First-principles data

| compound | space group | case | functional | remark | result | observed |
|---|---|---|---|---|---|---|
| La5Rh2 | C2/c | - | DFT (r2SCAN) | - | total magnetic moment per atom 0.09 μB/atom | - |
| alpha-CaH2 | - | H vacancy, on the 4c site with fractional coordinates (0.36, 0.25, 0.43) | r2SCAN with HSE06 band edges | further charges may be stable | (+/0) level relative to the valence band maximum 2.73 eV; (+/0) level's depth below the conduction band minimum 1.32 eV; (0/-) level relative to the valence band maximum 3.97 eV; (0/-) level's depth below the conduction band minimum 0.08 eV | - |
| ordered Cd0.5Zn0.5Se | Cm | Cd vacancy, site 2a: 0 0 0 | r2SCAN+rVV10 with HSE06 band edges | - | unpaired electron count at charge +2 0.00; unpaired electron count at charge -1 1; unpaired electron count at charge -2 0.00 | - |
| CeYb3S6 | P2_1/m | (10-3) facet, S termination above 2 S | r2SCAN+rVV10 | - | vertical relaxation of surface sulfur (negative towards the centre of the slab) -0.08 angstrom | - |
| Ti6ON2 | P-31m | (10-10) facet, Ti2O termination above Ti2N | DFT (r2SCAN) | - | work function 3.15 eV | - |
| SnPO3F | P2_1/c | S substitutional on F | DD-RSH-CAM | - | (+/-) level relative to the valence band maximum 2.24 eV; (+/-) level's depth below the conduction band minimum 3.65 eV | - |
| Mg2HfO4 | C2/m | Mg vacancy, under the most favorable growth conditions for the defect | r2SCAN with HSE06 band edges | - | formation energy (charge +3, Fermi level at VBM) 1.77 eV; formation energy (charge +2, Fermi level at VBM) 2.41 eV; formation energy (charge -1, Fermi level at VBM) 4.92 eV; formation energy (charge -2, Fermi level at VBM) 6.89 eV | - |
| ZnSnP2 | P-4m2 | (100) facet, a half layer of SnP termination above ZnP, from the bulk band edges | DFT (r2SCAN) | - | ionisation energy 5.20 eV | ZnSnP2 (I-42d): ionisation energy 5.2 eV |
| Ba3Bi2O7 | I4/mmm | (110) facet, a half layer of O termination above Ba3Bi2O3 | DFT (r2SCAN) | - | tensile surface stress τ averaged over in-plane directions 1.3 N/m | - |
| monoclinic ZrO2 | P2_1/c | Al substitutional on Zr adjacent to a Sr substitutional on Zr | DFT (r2SCAN) | the host may rearrange around Al_Zr–Sr_Zr(0); the host may rearrange around Sr_Zr(0) | association energy (energy released on pairing) for (Al_Zr–Sr_Zr)× from Al_Zr× + Sr_Zr× 1.44 eV | - |
| D0a Cu3Al | - | dilute Ga dopant | DFT (r2SCAN) | it replaces Al; with a chemical potential of -0.69 eV for the replaced atom | ΔH_sol (elemental solute reference) -0.28 eV | - |
| Ta3Ge | I-4 | dilute Ag solute | DFT (r2SCAN) | it replaces Ta | enthalpy of solution at saturation 1.52 eV; volume difference relative to the pure host 0.2 Å³ per solute atom | - |
| anatase TiO2 | - | N substitutional on O adjacent to an O vacancy | DFT (r2SCAN) | N_O–v_O(+7) may not be converged; a level of N_O–v_O may be missing | metastable (7+/6+) level relative to the valence band maximum 1.31 eV | - |
| In4Sb3As | P-43m | (111) surface, ending in 3 In over Sb3As | r2SCAN+rVV10 | - | work function 4.44 eV | - |
| Tl3SbS3 | R3m | As on S's site, in the growth that favours it most | r2SCAN+rVV10 with HSE06 band edges | further charges may be stable | ΔH_f (E_F = E_VBM + E_g/2) 0.94 eV | - |
| CaTiSiO5 | C2/c | Ti vacancy | r2SCAN with HSE06 band edges | - | (+/0) level relative to the valence band maximum 1.99 eV; (+/0) level's depth below the conduction band minimum 2.70 eV; (0/-) level relative to the valence band maximum 2.01 eV; (0/-) level's depth below the conduction band minimum 2.68 eV | - |